Computed values

At the DFT (r2SCAN) level, BaZrV2O8 (P-3m1) (remark: without LO-TO splitting) shows a maximum zone-center phonon frequency (no LO-TO splitting) of 981 cm⁻¹. At the DFT-PBEsol level, Ag1 O2 Rb5 Te1 (P4/mmm) shows a V/N of 33.2 A^3/atom. According to DFT-PBEsol, C1 Si3 (Imm2) ((001) in-plane biaxial strain of -4.5%) has an electronic density of states near the Fermi level (within about 0.2 eV) of 0.324 states/eV per atom, an E_strain of 33.71 meV/atom and a half-trace of the in-plane stress tensor (compression negative) of -6.259 GPa. At the evGW0@r²SCAN level, AlBNP (Pmc21) (+1.5% biaxial strain in the (100) plane) (remark: doubtful: the pseudopotential, basis or grid may have caused an error) shows a calculated band gap of 1.70 eV. At the HSE06+D3(BJ) level, S2 Se4 Sn2 Zr1 (P3m1) shows a min. optical phonon freq. at Γ (imag. as negative) of 25.44 cm⁻¹. According to DFT (r2SCAN), Ga1 Mg1 Nb1 Os1 (F-43m) has a min. optical phonon freq. at Γ (imag. as negative) of 161.6 cm⁻¹. According to DFT (r2SCAN), Ni1 Ru2 W1 (P4/mmm) (-2% strain applied along the [001] axis) (remark: without LO-TO splitting) has a maximum zone-center phonon frequency (no LO-TO splitting) of 240 cm⁻¹. According to TASK, Cr1 Lu2 O6 (I-42m) (remark: doubtful) has a directionally averaged hole effective mass (harmonic mean) of 2.490 m_e. At the r²SCAN+D3(BJ)+SOC level, Ge2 Nb3 Si1 Ti3 (P-62m) shows a ΔHf of -0.70 eV per atom. At the AM05 level, polar orthorhombic hafnium(IV) oxide (Pca2_1) shows a calculated minimum vertical band gap of 4.631 eV. Experimentally, HfO2 (phase not stated) has a smallest direct gap of 5.9 eV. According to DFT (r2SCAN), shcherbinaite (divanadium pentoxide) (+1.5% strain applied along the [010] axis) has an a-axis lattice constant of 3.520 Å, a unit-cell edge length b of 11.69 Å, a unit cell dimension c of 4.318 Å, a crystal density of 3.399 g/cm^3, an average nearest-neighbor distance of 1.686 Å and a distance from vanadium to the closest atom in its first coordination shell of 1.574 Å. Experimentally, V2O5 (Pmmn) has a = 11.51, c = 4.37 Å (single crystal, on the paper's own axes). Experimentally, unstrained V2O5 (Pmmn) has a density of 3.357 g/cm³. According to DFT (LDA), Mn3 Nb2 Ru3 Ta1 Ti3 (Cmm2) (remark: doubtful: it includes the strain energy of another functional's geometry) has an excess enthalpy over a mechanical mixture of P4mm TiNbMnRu and P4mm TiTaMnRu of 0.136 meV/atom. According to DFT (r2SCAN), ordered Si2.5Ge1.5C (R3m) (under an applied pressure of 8 GPa) has a min. optical phonon freq. at Γ (imag. as negative) of 63.80 cm⁻¹. At the DFT (r2SCAN) level, Pb2Si5C (Cmm2) shows a crystal density of 5.471 g/cm^3, an average nearest-neighbor distance of 2.211 Å, an a-axis lattice constant of 7.243 Å, a unit-cell edge length b of 7.956 Å, a unit cell dimension c of 5.971 Å and an average distance from the Pb site to its 4 nearest neighbors of 2.624 Å. At the BEEF-vdW level, ordered AlSb0.6As0.4 (Cm) shows a calculated minimum vertical band gap of 1.148 eV. At the hybrid DFT (HSE06) level, Si2 Ta1 V2 (P4/mbm) (remark: doubtful: it includes the strain energy of another functional's geometry) shows a ΔHf of -0.61 eV per atom. According to DFT (r2SCAN), Al1 Cu1 Ir1 Ta1 (F-43m) has a second-order elastic constant C44 of 99.19 GPa and a ν (Hill average) of 0.416. At the DFT-PBEsol level, Ag2 Ge1 S3 Te1 Zn1 (Cm) shows a bulk elastic modulus of 62 GPa. According to r²SCAN+D3(BJ), tetradymite-type Sb2SeTe2 (R-3m) (+2.25% shear strain between [1-100] and [0001]) has an average nearest-neighbor distance of 2.980 Å, a distance from antimony to the closest atom in its first coordination shell of 2.974 Å and a first-shell Sb bond distance (max.) of 3.011 Å. At the SevenNet-l3i5 (machine-learned potential) level, nickel monoaluminide (NiAl) (Cmcm) shows a V/N of 12.5 A^3/atom. In the lab, NiAl (Pm-3m) shows a volume of 11.96 Å³/atom (diffraction). According to DFT-PBEsol, Hf1 Sb1 Zn1 (P4/nmm) has a V/N of 20.5 A^3/atom. At the DFT-PBEsol level, Mn1 Pt4 V1 Zr2 (Cmmm) (remark: doubtful) shows a min. optical phonon freq. at Γ (imag. as negative) of 83.17 cm⁻¹. According to DFT-PBEsol, NaCl-type tin monoarsenide (under an applied pressure of 4 GPa) has an a-axis lattice constant of 5.624 Å, a crystal density of 7.232 g/cm^3, an average nearest-neighbor distance of 2.812 Å, a distance from arsenic to the closest atom in its first coordination shell of 2.812 Å, a first-shell As bond distance (max.) of 2.812 Å and a (V − V0)/V0 of -4.751 %. Experiment gives SnAs (NaCl type (B1), Fm-3m) at ambient pressure a = 5.69 Å. According to r²SCAN+D3(BJ)-ATM, Al2 Ba3 Mo1 O9 (P-3m1) (remark: doubtful) has a directionally averaged hole effective mass (harmonic mean) of 1.335 m_e.